With MACE-MPA-0+D3(BJ) (machine-learned potential), we obtain for a (11$\bar{2}$0)-oriented surface of InAlAs$_{2}$ (space group P3m1) (4.1 Å thick) a surface energy of 0.65 J/m². With DFT (LDA), we obtain for a (010)-oriented surface of Mg$_{2}$Cu (space group Fddd) (8.9 Å thick) a work function of 3.96 eV. With DFT-PBE, we obtain for a (110) film of NbC (thickness ≈ 13 Å, Ti substituted for the outermost Nb) a work function of 3.59 eV. With DFT-PBEsol, we obtain for a (11$\bar{2}$0)-oriented surface of WAlN$_{2}$ (space group P3m1) (8.9 Å thick) a density of states within about 0.2 eV of the Fermi energy of 0.284 states/eV per atom. Calculations on S substituting for Te (3-fold site) in SnGe2SeTe2 (space group P3m1) (1 in 8) with DFT-PBE yield an a-axis length of 4.195 Å, a cell length c of 10.91 Å, an average nearest-neighbor distance at the 3-coordinate dopant site of 2.528 Å and an atomic volume change ΔΩ/Ω$_{0}$ of -1.890 %. Calculations on TaC (space group Amm2) with DFT-PBE yield a density of states within about 0.4 eV of the Fermi energy of 0.737 states/eV per atom. Calculations on a (11$\bar{2}$0)-oriented surface of CuPt-ordered Ga$_{2}$PAs (space group R3m) (5.9 Å thick) with PET-MAD-S 1.6 (machine-learned potential) yield a surface energy of 0.80 J/m². Calculations on the (100) surface of Cs2NF (space group Imm2) (7.4 Å film) with DFT-PBE (remark: doubtful: it includes the strain energy of another functional's geometry) yield a surface energy of 0.00 J/m². Calculations on MnP-type NiSi with SevenNet-l3i5 (machine-learned potential) yield a cell volume per atom of 12.2 Å³/atom. As measured, it has a volume of 12.09 Å³/atom (diffraction). With DFT-PBEsol, we obtain for a (010) film of CoNiSi$_{2}$ (thickness: approx. 12 Å, indexing: ordered cell) a work function of 4.26 eV. Calculations on neutral V$_{\mathrm{Mg}}$ (site 1 of 2) in Mg$_{2}$GeSiN$_{4}$ (space group P2$_{1}$) (32-atom simulation cell, with respect to the elemental phases) with DFT-PBE (remark: doubtful: it includes the strain energy of another functional's geometry) yield a formation energy E$_{f}$ of 6.12 eV. Calculations on a (010)-oriented surface of PbCd$_{4}$S$_{5}$ (space group C2/m) (3.9 Å thick) with DFT-PBEsol yield an ionization energy of 5.53 eV. With DFT-PBE, we obtain for a (100)-oriented surface of TaNbAsP (space group Imm2) (6.7 Å thick) a density of states within about 0.2 eV of the Fermi energy of 0.503 states/eV per atom. Calculations on CdGa$_{2}$O$_{4}$ (space group R3m) with MACE-MPA-0 (machine-learned potential) yield a formation energy of -1.72 eV atom⁻¹. When CdGa2O4 (cubic) is measured, the formation enthalpy is -1355.6 kJ/mol (298 K). Calculations on neutral V$_{\mathrm{Te}}$ (6-fold site) in a sheet of Sb$_{4}$S$_{3}$Te$_{3}$ (simulation box of 20 atoms) with DFT-PBE yield a thickness between the outermost atoms of 7.892 Å, a mean outward displacement of first-shell atoms from the defect site of -0.119 Å and a maximum host-atom displacement of 0.813 Å. With DFT-PBE, we obtain for zinc-blende SiGe a G$_{H}$ of 56.01 GPa, an E$_{Hill}$ of 134.1 GPa, an elastic stiffness c11 of 130.3 GPa, an elastic stiffness c12 of 45.66 GPa, an elastic stiffness c44 of 67.55 GPa and a Poisson's ratio (Voigt–Reuss–Hill average) of 0.197. Calculations on Se$_{\mathrm{As}}$ in Ca$_{2}$Y$_{2}$CAs$_{2}$ (space group P$\bar{6}$m2) (x_Se = 12.5%) with DFT-PBEsol (remark: doubtful) yield a density of states within about 0.4 eV of the Fermi energy of 0.255 states/eV per atom. Calculations on RuSbAs (space group Pmn2$_{1}$) (-1% biaxial strain in the (010) plane, indexed on the ordered cell) with DFT-PBE yield an a-axis length of 3.092 Å, a b of 6.528 Å and a cell length c of 5.693 Å. With DFT-PBEsol, we obtain for Sc$_{2}$ZrAs$_{2}$Se$_{2}$ (space group Pmmm) an a-axis length of 5.335 Å, a b of 5.352 Å and a cell length c of 5.365 Å. With DFT-PBE, we obtain for a (10$\bar{1}$0)-oriented surface of InScO$_{3}$ (space group P6$_{3}$/mmc) (9.0 Å thick) an avg. NN distance r$_{NN}$ of 2.080 Å, a film thickness t from the outermost nuclear positions of 7.864 Å and a min. internuclear distance of 1.937 Å. Calculations on a (010) film of TiSi (about 10 Å thick) with WC yield a density of states within about 0.2 eV of the Fermi energy of 0.692 states/eV per atom. Calculations on a neutral Na vacancy in NaAg2 (space group Fd-3m) (24-atom cell, Ag-rich) with DFT-PBE yield a formation energy E$_{f}$ of 0.79 eV. With AM05, we obtain for As$_{\mathrm{Sn}}$ (site 3 of 3) in SnSi$_{3}$ (space group R3) (1 in every 6 substituted) (remark: doubtful: it includes the strain energy of another functional's geometry) a ΔE$_{sub}$ of 0.13 eV. With DFT-r2SCAN, we obtain for C substituting for N (next to 1 Ga) in Sr6AlGaN6 (space group P-6) (1 in 12) a net spin magnetization integrated over the cell of 1 μB and a max. atomic spin moment m$_{s}$ of 0.462 μB. With DFT-PBE, we obtain for a (11$\bar{2}$0)-oriented surface of ScInN$_{2}$ (space group P3m1) (7.1 Å thick) an ionization energy of 4.60 eV. Calculations on a neutral Sc vacancy in ScCu2N2I (space group P-6m2) (24-atom cell) with LAK (remark: doubtful: a reported test of magnetic order or of stability may not show what is said of it) yield a density of states within about 0.4 eV of the Fermi energy of 0.518 states/eV per atom. With rev-vdW-DF2, we obtain for a (001)-oriented surface of cubic PdSe$_{2}$ (6.3 Å thick) a work function of 5.27 eV. As measured, PdSe2 (puckered pentagonal layered, Pbca) has a work function of 4.88 eV (film, 20 layers, Kelvin probe force microscopy). Calculations on PdPt$_{2}$Au$_{2}$Ag (space group Amm2) with DFT-PBEsol yield a cell volume per atom of 15.8 Å³/atom. Calculations on a sheet of Bi2InSb3Te9 (space group Cm) (1 layer) with PET-OMAD-S+D3(BJ) (machine-learned potential) yield a cleaving energy of 0.75 J/m². With DFT (LDA), we obtain for Pt$_{2}$Si (space group I4/mmm) (remark: doubtful: it includes the strain energy of another functional's geometry) a formation energy of -0.72 eV atom⁻¹. In experiments on Pt2Si (I4/mmm), the formation enthalpy is -213.4 kJ/mol. With DFT-PBE, we obtain for Zr$_{\mathrm{Hf}}$ in rock-salt HfN (space group Fm$\bar{3}$m) (x_Zr = 6.25%) an a-axis length of 4.551 Å, an average nearest-neighbor distance at the 6-coordinate dopant site of 2.309 Å and an atomic volume change ΔΩ/Ω$_{0}$ of 0.215 %. With DFT-r2SCAN, we obtain for Ti substituting for Nb in NbAs2 (space group I4/mmm) (20% Ti) a density of states within about 0.4 eV of the Fermi energy of 0.461 states/eV per atom.